Si2C (#122) was studied in hybrid DFT (HSE06), where its calculated lowest direct bandgap equals 2.09 eV.

Within the study of a defect (r2SCAN, against HSE06's band edges), an oxygen vacancy in Zn2LiBO4 (#121) is found to have an energy to form one oxygen vacancy in the most reducing (O-poor) limit, with the Fermi level at the centre of the band gap of 1.31 eV.

Within hybrid DFT (HSE06), Mg3Mn2C5N10 (#12) is found to have a calculated lowest direct bandgap of 4.07 eV.

Within r2SCAN+rVV10, UCs2O4 (#62) is found to have a formation energy of -2.7 eV atom⁻¹. In the lab, UCs2O4 (I4/mmm) shows a formation enthalpy of -1931 kJ/mol (298.15 K).

Within DFT (r2SCAN), Fe2HfSi2 (#139) is found to have an atomic volume of 14 A^3/atom.

Within r2SCAN+rVV10, ordered GeTe0.25Se0.75 (#160) is found to have an atomic volume of 24 A^3/atom.

Sn7La14Ca6GeO42 (#146) was studied in hybrid DFT (HSE06), where its theoretical density equals 6.16 g/cm³.

the (10-11) Sc2Y surface (#191) was studied in PET-MAD, on structures that it relaxed and DFT didn't (remark: on (10−11), next to Sc and Y), where its CH4 dissociation final-state energy E_FS (adjacent fragments, ML potential energies and geometries) equals -1.33 eV.

The (012) surface of Sr2MnO3 (Pnma) was studied in DFT (r2SCAN) (remark: on (012), next to Mn), where its E_ads(dissociated H2, adjacent fragments, r2SCAN) equals 0.29 eV.

CaHfO3 (P42mc) was studied in DFT (r2SCAN), where its formation energy equals -3.6 eV atom⁻¹. Measurements on CaHfO3 (Pnma) find a formation enthalpy of -425.1 kcal/mol (298 K).

Within r2SCAN+rVV10, Y4As2S3 (#164) is found to have a formation energy of -2.0 eV atom⁻¹.

Within DFT (r2SCAN), the (0001) surface of Pd3Ga (P63/mmc) is found to have a WF of 4.9 eV.